Simulation summary

ZnGeTi2O6 (R3); r2SCAN; lattice constant a 5.139 Å; lattice constant c 14.50 Å; density 4.951 g/cm³; mean distance to the nearest neighbour 1.921 Å; shortest distance from O to its first shell of neighbours 1.878 Å; longest distance from O to its first shell of neighbours 2.083 Å
GaAl2As3 (gallium aluminum arsenide) (#164); HSEsol; calculated band gap 0.00 eV
InAlN2 (indium aluminum nitride) (#187); LDA; formation energy -0.62 eV/atom
BaO6SrTiZr (#47), at 8 GPa; PET-OMat-S (machine-learned potential); volume 13.1 Å³/atom
VRhCd2 intermetallic (#225); MACE-MPA-0 (machine-learned potential); lowest optical phonon at the zone centre (negative if imaginary) 107.4 cm⁻¹
RhPt3Al6 (P3m1); PET-OMat-S (machine-learned potential); lowest optical phonon at the zone centre (negative if imaginary) 66.79 cm⁻¹
zinc-blende gallium nitride; PBEsol+D3(BJ); volume 11.3 Å³/atom; vs experimental value: GaN (P63mc): volume = 11.52 Å³/atom (diffraction)
BaCuFeO5Y (#99); PBE; net magnetic moment 0.48 μB/atom
WO3 (Cmcm), +1.5% shear strain between [001] and [100]; PBE; energy relative to the unstrained cell 0.655 meV/atom; shear stress 0.957 GPa
LaCu2Si (lanthanum copper silicide) (#166); PBE; density of states within about 0.2 eV of the Fermi level 0.563 states/eV per atom; mean Fermi velocity 4.898 10⁵ m/s
hexagonal lanthana, -3% biaxial strain parallel to (0001); PET-OMat-S+D3(BJ) (machine-learned potential); lowest optical phonon at the zone centre (negative if imaginary) 99.88 cm⁻¹
GeNbSi3W (#38); PW91; density of states within about 0.2 eV of the Fermi level 0.265 states/eV per atom